Calculated properties

As measured, TeO2 (Pbca) has a size of the birefringence of 0.35 (tellurite, single crystal, at 671 nm) and a refractive index of 2.18 (tellurite, orthorhombic, at 671 nm). r2SCAN with independent particles and HSE06's gap, at long wavelengths gives β-TeO2 (Pbca) an IPA birefringence Δn(0) in the static limit of 0.196 and an independent-particle refractive index in the long-wavelength limit of 2.15.
r2SCAN+rVV10 with independent particles and HSE06's gap, at long wavelengths predicts that Ba4AcSbTe4 (I4/mmm) has an IPA birefringence Δn(0) in the static limit of 0.139 and an independent-particle refractive index in the long-wavelength limit of 2.66.
r2SCAN with independent particles and G0W0's gap, at long wavelengths predicts that LiAlTiO4 (P4_122) has an IPA birefringence Δn(0) in the static limit of 0.003 and an independent-particle refractive index in the long-wavelength limit of 1.90.
r2SCAN+rVV10 with independent particles and HSE06's gap, at long wavelengths gives LiAlSn2Sb4 (I-4) an IPA birefringence Δn(0) in the static limit of 0.021 and an independent-particle refractive index in the long-wavelength limit of 3.56.
r2SCAN+rVV10 with independent particles and r2SCAN+rVV10's gap, at long wavelengths predicts that SrAs (P-62m) has an IPA birefringence Δn(0) in the static limit of 0.766 and an independent-particle refractive index in the long-wavelength limit of 2.85.
r2SCAN+rVV10 with independent particles and HSE06's gap, at long wavelengths gives SnC2O4 (C2/c) an IPA birefringence Δn(0) in the static limit of 0.134 and an independent-particle refractive index in the long-wavelength limit of 1.86.
r2SCAN+rVV10 with independent particles and HSE06's gap, at long wavelengths gives TiOBr2 (Imm2) an IPA birefringence Δn(0) in the static limit of 0.148 and an independent-particle refractive index in the long-wavelength limit of 2.25.
r2SCAN+rVV10 with independent particles and HSE06's gap, at long wavelengths gives CdInCl3 (Pnma) an IPA birefringence Δn(0) in the static limit of 0.046 and an independent-particle refractive index in the long-wavelength limit of 2.09.
r2SCAN with independent particles and HSE06's gap, at long wavelengths predicts that Sb4O5Br2 (P2_1/c) has an IPA birefringence Δn(0) in the static limit of 0.110 and an independent-particle refractive index in the long-wavelength limit of 2.20.
Measurements on CdGeP2 (I-42d) find a size of the birefringence of 0.0551 (at 850 nm, optically positive, prism) and a refractive index of 3.15 (chalcopyrite, at 10600 nm). r2SCAN with independent particles and r2SCAN's gap, at long wavelengths predicts that chalcopyrite CdGeP2 (I-42d) has an IPA birefringence Δn(0) in the static limit of 0.015 and an independent-particle refractive index in the long-wavelength limit of 3.33.
r2SCAN with independent particles and HSE06's gap, at long wavelengths gives Rb3SnP3S8 (Cmcm) an IPA birefringence Δn(0) in the static limit of 0.252 and an independent-particle refractive index in the long-wavelength limit of 2.22.
r2SCAN with independent particles and HSE06's gap, at long wavelengths gives Sn2ClF3 (P2_13) an IPA birefringence Δn(0) in the static limit of 0.000 and an independent-particle refractive index in the long-wavelength limit of 1.94.